| crystal | space group | case | observed | functional | remark | result |
|---|---|---|---|---|---|---|
| SrCaO₂ | P6̄m2 | - | - | MACE-MPA-0 (machine-learned potential) | - | cell volume per atom 15.9 Å^3/atom |
| Y₂CH₂ | P3̄m1 | carbon-site boron, 1 in 6 | - | vdW-DF-C09 | - | electronic DOS in a window of about ±0.4 eV centered on the Fermi energy 0.329 states/eV per atom |
| TaW₂Si₆ | C2/m | neutral silicon vacancy (next to 5 Si, 3 Ta and 2 W), 27-atom cell | - | r2SCAN | - | electronic DOS in a window of about ±0.4 eV centered on the Fermi energy 0.317 states/eV per atom |
| CaFCl | P4/nmm | neutral chlorine self-interstitial, under +0.75% of biaxial strain in the (001) plane, 24-atom cell | - | LDA | doubtful: the moment doesn't fit the electron count, so bands are partly filled on this k-mesh | total spin moment ms of the cell 0.500 Bohr magnetons; largest local spin magnetic moment μ_spin 0.154 Bohr magnetons |
| wurtzite InP | - | indium-site germanium, 1 in 18 | - | SevenNet-l3i5 (machine-learned potential) | - | energy of substitution 0.38 eV |
| orthorhombic MgSiN₂ | - | - | band gap 5.6 eV (X-ray emission and absorption) | HSE06@PBE | - | computed largest energy gap near the Fermi level 5.558 eV; computed E_LUMO − E_HOMO 5.558 eV |
| wurtzite MgO | - | (101̄0)-oriented surface, 11.4 Å film | bulk MgO (phase not stated): band gap 7.8 eV (bulk value, approximate) | HSE06 | - | computed energy band gap 4.35 eV |
| Au | I4/mmm | (100)-oriented surface, 15.2 Å film | Au (Fm-3m): mean surface energy 1.41 J/m² (near melting point) | MACE-MPA-0 (machine-learned potential) | - | γ_surf 0.98 J m⁻² |
| 3R-MoSe2 | R3m | sheet, 3 layers | - | r2SCAN | - | reciprocal of the direction-averaged inverse hole effective mass 0.902 m₀ |
| Y₂ScAlN₄ | Cm | - | - | PBE | - | cell volume per atom 12.4 Å^3/atom |
| CdHgTe2 | Pmn21 | - | - | PBEsol+D3 | - | cell volume per atom 33.6 Å^3/atom |
| HfTiZr₂O₈ | C222 | neutral oxygen vacancy (next to 1 Hf, 1 Ti and 1 Zr), 36-atom cell, from the pure elements | - | SevenNet-l3i5 (machine-learned potential) | - | formation enthalpy 5.56 eV |
| AlB2-type YB₂ | - | yttrium-site lanthanum, 1 in 8 | - | PET-MAD-S 1.6 (machine-learned potential) | - | energy of substitution 1.33 eV |
| RhCo2 | Immm | (001) surface, 3.8 Å film | - | PBEsol | - | work function Φ 4.38 eV |
| TaW₃ | Cmmm | - | - | PET-OMat-S (machine-learned potential) | - | frequency of the lowest Γ-point optical mode (negative values denote imaginary frequencies) 92.27 1/cm |
| Ta₂NbC₃ | P3̄m1 | neutral niobium on the tantalum site, 24-atom cell, from the pure elements | - | PBE | doubtful: it includes the strain energy of another functional's geometry | formation enthalpy 0.03 eV |
| MgZnO₂ | P3m1 | (112̄0)-oriented surface, 9.8 Å film | MgZnO2 (alloy, P63mc): band gap 4.5 eV (film) | PBE | - | computed min. direct gap 2.229 eV |
| K3Sb | P63/mmc | - | formation enthalpy -180 kJ/mol (298 K, thermochemical tables) | MS2 | - | formation energy per atom -0.41 eV atom⁻¹ |
| YInAlGaO₆ | R3 | indium-site magnesium, 1 in 4 | - | PBE | - | computed largest energy gap near the Fermi level 3.123 eV; computed E_LUMO − E_HOMO 0.000 eV |
| MgZn₄O₅ | R3̄m | neutral zinc vacancy (site 1 of 2), 40-atom cell, from the pure elements | - | PBE | - | formation enthalpy 4.29 eV |
| GaAlAs2 | Pmn21 | (100) surface, 8.1 Å film | - | HSE06@PBE | - | computed min. direct gap 1.803 eV |
| Fe2ZrSi2 | I4/mmm | (100) surface, 7.6 Å film | - | PBE | doubtful: it includes the strain energy of another functional's geometry | γ_surf 2.62 J m⁻² |
| MgCdSn₂O₆ | Pmc2₁ | - | - | PBE | - | cell volume per atom 12.1 Å^3/atom |
| ZnSn₃O₄ | I4mm | two-dimensional (2D) nanosheet, 3 layers | - | B3LYP | - | computed energy band gap 2.58 eV |